Simulation summary

Q: What does r2SCAN+rVV10 give for rhombohedral CsGeI3?
A: The average volume per atom is 42.0 Å³ per atom.
Experimentally, it has a volume of 42.79 Å³/atom (293 K, diffraction).

Q: What does r2SCAN meta-GGA give for LaY3V4O16 (#21)?
A: The ε∞ is 3.96, the ionic permittivity is 7.67, the RI is 1.99, the refractive index anisotropy (Δn) is 0.194, the reflectivity below the band gap is 0.110 and the αel is 39.2 Å³ per formula unit.

Task: estimate the r2SCAN+SOC result for electrons in Y4Hf3O12 (P-1).
Answer: Seebeck coefficient α for a doping density of 1e+18/cm³ at 900 K -748 μV K⁻¹, Seebeck coefficient α for a doping density of 1e+19/cm³ at 900 K -550 μV K⁻¹, Seebeck coefficient α for a doping density of 1e+20/cm³ at 900 K -352 μV K⁻¹ and Seebeck coefficient α for a doping density of 1e+21/cm³ at 900 K -156 μV K⁻¹

Q: What does r2SCAN+U+rVV10 give for γ-FeO(OH) (#36)?
A: The phonon cut-off frequency ν_max is 3304 cm-1, the highest LO phonon frequency at Γ is 3304 cm-1, the mean phonon frequency is 688 cm-1, the Debye characteristic temperature from the first moment of the phonon spectrum is 1320 K, the maximum phonon gap is 1667 cm-1 and the zero-point energy (ZPE) is 127.9 meV per atom.

Task: estimate the r2SCAN meta-GGA result for Y2ZnO4 (C2/m).
Answer: distance between the nearest zinc and oxygen atoms 1.83 Å and distance between the nearest yttrium and oxygen atoms 2.22 Å

Q: What does r2SCAN meta-GGA give for Ti2Ru3Sb2 (#160) (at a temperature of 600 K)?
A: The a-axis lattice thermal conductivity is 6.1 W/(m K), the lattice thermal conductivity κl in the b direction is 6.1 W/(m K) and the c-axis phonon thermal conductivity kph is 4.6 W/(m K).

Q: What does r2SCAN meta-GGA give for LiScGeO4 (Pnma)?
A: The one-dimensional rms displacement of Li atoms at 0 K is 0.103 Å, the one-dimensional rms displacement of Sc atoms at 0 K is 0.041 Å, the one-dimensional rms displacement of Ge atoms at 0 K is 0.036 Å and the one-dimensional rms displacement of O atoms at 0 K is 0.057 Å.

Task: estimate the r2SCAN+rVV10 result for BaCaAg2As2 (#164).
Answer: average on-site force constant of Ba 65 N/m, average on-site force constant of Ca 61 N/m, average on-site force constant of Ag 71 N/m and average on-site force constant of As 96 N/m